Simulation summary

As measured, GeSe (orthorhombic (GeS-type, Pnma)) has an ionisation energy of 5.47 eV (photoemission). Within HSE06@PBE, a two-dimensional (2D) nanosheet of alpha-germanium selenide (3-layer-thick film) is found to have a VBM depth below vacuum of 4.82 eV.

A C-for-N substitution (C(N)) (site 2 of 6) in monoclinic InAl2N3 (Cm) (1 of 18 replaced) was studied in SevenNet-0 (machine-learned potential), where its substitution energy equals 3.38 eV.